Cr2HfZrN4 (space group P2/m) by revPBE => net moment 0.5 μB/atom
Y5Co5Ga (space group Cmcm) by PBE => net moment 0.0 μB/atom
La2FeScO6 (space group R-3), uniaxial strain ∥ [0001]: -1.5% by WC => net moment 0.5 μB/atom
Fe2CoAl (space group P4/mmm), +4.5% shear strain between [110] and [001] by LDA => net moment 1.3 μB/atom
CrBr2 (space group P42/mnm) by LDA (VWN) => net moment 1.3 μB/atom
CrPS4 (space group C2/m), -2.25% biaxial (001) strain at constant perpendicular cell length by RPBE => net moment 0.5 μB/atom
FeBr2, 2D sheet by LDA => net moment 1.3 μB/atom
ilmenite-type GeMnO3 (space group R-3) by PBEsol (remark: not the ground state) => net moment 1.0 μB/atom
VOCl, 2D sheet by WC => net moment 0.7 μB/atom
VWO5 (space group Amm2) by r2SCAN => net moment 0.1 μB/atom
CaFeGeO4 (space group Pnma) by PBE+U => net moment 0.0 μB/atom
LiSrVO4 (space group Cmcm) by r2SCAN => net moment 0.0 μB/atom
1T-CrSe2 by LDA => net moment 0.7 μB/atom
HfCrSb2 (space group P-3m1) by PBEsol (remark: not the ground state) => net moment 0.7 μB/atom
CrS2 (space group Fd-3m), relaxed from R-3m by rev-vdW-DF2 => net moment 0.7 μB/atom
Rb3YV2O8 (space group P-3m1) by r2SCAN => net moment 0.0 μB/atom
SrMnCoAs2 (space group I-4m2), +1.6% biaxial (001) strain at constant perpendicular cell length by PBEsol (remark: doubtful) => net moment 0.2 μB/atom
IrMn (space group C2/m), +1.5% biaxial (001) strain at constant perpendicular cell length by PBEsol => net moment 0.0 μB/atom
HfWTi2O8 (space group Cmm2) by PBEsol => net moment 0.1 μB/atom
LiBiCr4O8 (space group I-4m2) by PBEsol => net moment 0.0 μB/atom
CaCr2PAs (space group I4mm) by PBEsol => net moment 0.5 μB/atom
CoAgCuAl (space group I-4m2) by PBEsol => net moment 0.0 μB/atom
MnTe (space group P63/mmc), +0.75% shear strain between [0001] and [1-100] by LDA (VWN) => net moment 0.0 μB/atom
tetrataenite (NiFe), +0.75% biaxial strain parallel to (001) by PBEsol => net moment 1.6 μB/atom; vs measured: unstrained Fe0.5Ni0.5 (alloy, Fm-3m): saturation moment per atom 1.69 μB (experimental value quoted from Swartzendruber et al.)
LuMn6Sn6 (space group P6/mmm), fixed LuRe6Sn6 cell by PBEsol => net moment 1.0 μB/atom
Pb2TiMnO6 (space group P4/mmm), +2% biaxial (001) strain at constant perpendicular cell length by PBE => net moment 0.3 μB/atom
Pb2BiVO6 (space group P4/mmm), at p = 6 GPa by PBEsol (remark: not the ground state) => net moment 0.1 μB/atom
CoInNi (space group P3m1), fixed CoAgNi cell by revPBE => net moment 0.0 μB/atom
CuClBr, 2D sheet by PBEsol => net moment 0.3 μB/atom
Mn2GaAlSn2 (space group P4mm) by r2SCAN => net moment 1.1 μB/atom
VMoS2Te2 (space group P3m1) by r2SCAN+rVV10 => net moment 0.2 μB/atom
Na2Co2Ge2O7 (space group Ama2) by r2SCAN => net moment 0.0 μB/atom